* ordered Zr$_{0.5}$Ti$_{0.5}$Si, slab model of the (100) surface, about 8 Å thick (on the ordered crystal's own axes), with V for the outermost Ti: HSE06 maximum local spin moment 2.030 Bohr magnetons
* monoclinic KCrF$_{3}$: r2SCAN maximum local spin moment 3.731 Bohr magnetons; vs experiment: ordered moment 3.34 μB (for Cr, at 10 K, by neutron diffraction, on a polycrystal)
* zinc blende AlP (F-43m, cubic), neutral missing Al atom, 54-atom cell: PBE0 maximum local spin moment 0.301 Bohr magnetons
* orthorhombic Cl2 Cr1 O2 V1 (Pmm2, orthorhombic), 2D slab, 1 layer: LDA+U maximum local spin moment 2.941 Bohr magnetons
* CrAsBr (P3m1), sheet, 4 layers: rev-vdW-DF2 maximum local spin moment 2.456 Bohr magnetons
* hexagonal ordered Sn$_{1.5}$Si$_{1.5}$N$_{4}$ (P-6, hexagonal), Ga substituting for Si, 1 in 6: r2SCAN maximum local spin moment 0.173 Bohr magnetons
* cubic Mg16 N1 O15 (Im-3m, cubic): r2SCAN (remark: doubtful) maximum local spin moment 0.481 Bohr magnetons
* In2GaAlO6 (R3), neutral Al vacancy, 40-atom cell: PBE maximum local spin moment 0.343 Bohr magnetons
* orthorhombic Al2 Nb1 O8 Ta1 (Pnc2, orthorhombic), W substituting for Ta, 1 in 4: r2SCAN (remark: doubtful: differences from other cells or methods may come from unequal k-meshes, smearings or other settings) maximum local spin moment 0.396 Bohr magnetons
* monoclinic Li5 O5 Sb1 (C2/m, monoclinic), neutral missing Li atom (site 1 of 3), 44-atom cell: r2SCAN maximum local spin moment 0.104 Bohr magnetons
* monoclinic double perovskite Ba$_{2}$NdNbO$_{6}$ (C2/m, monoclinic): PBEsol maximum local spin moment 2.789 Bohr magnetons
* NaCrF4 (P2/m): r2SCAN maximum local spin moment 2.355 Bohr magnetons
* monoclinic Mn2 Mo1 O7 Sn1 (Cm, monoclinic): PBE maximum local spin moment 4.642 Bohr magnetons
* orthorhombic Hf1 O4 V1 (Pmn2$_{1}$, orthorhombic): r2SCAN maximum local spin moment 1.053 Bohr magnetons
* Y3Sc2InN6 (P2/m), neutral Y vacancy (site 1 of 2), 24-atom cell: r2SCAN maximum local spin moment 0.369 Bohr magnetons
* rhombohedral Mn1 Se2 Zn1 (R3m, rhombohedral): PBE maximum local spin moment 4.255 Bohr magnetons
* Ca2FeO3Cl (P4/nmm): optB88-vdW maximum local spin moment 3.469 Bohr magnetons; vs experiment: ordered moment 3.89 μB (for Fe, at 4 K, by neutron diffraction, on a powder)
* (100)-oriented tetragonal Br1 Cl1 Ti1 surface (P4/nmm, tetragonal), 4.6 Å film: HSE06 maximum local spin moment 1.603 Bohr magnetons
* Br3 Cl1 Cr4 O4, 2D slab: PBEsol maximum local spin moment 2.380 Bohr magnetons, mixing energy relative to isostructural CrOBr and CrOCl sheets -0.395 meV per atom
* ilmenite-type MnSnO3 (R-3), Nb substituting for Sn, 1 in 8: r2SCAN maximum local spin moment 4.172 Bohr magnetons
* monoclinic C1 N15 Si12 (Pm, monoclinic): LDA maximum local spin moment 0.353 Bohr magnetons
* CdCl2-type NiI$_{2}$, 2D slab, 3 layers: rev-vdW-DF2 (remark: not the ground state) maximum local spin moment 1.202 Bohr magnetons
* cassiterite (SnO$_{2}$), N substituting for O, under -0.8% of biaxial strain in the (001) plane, 1 in 16: PBEsol (remark: doubtful) maximum local spin moment 0.573 Bohr magnetons
* orthorhombic Al6 Co1 Ni1 Ru4 (Cmmm, orthorhombic): PBEsol maximum local spin moment 0.292 Bohr magnetons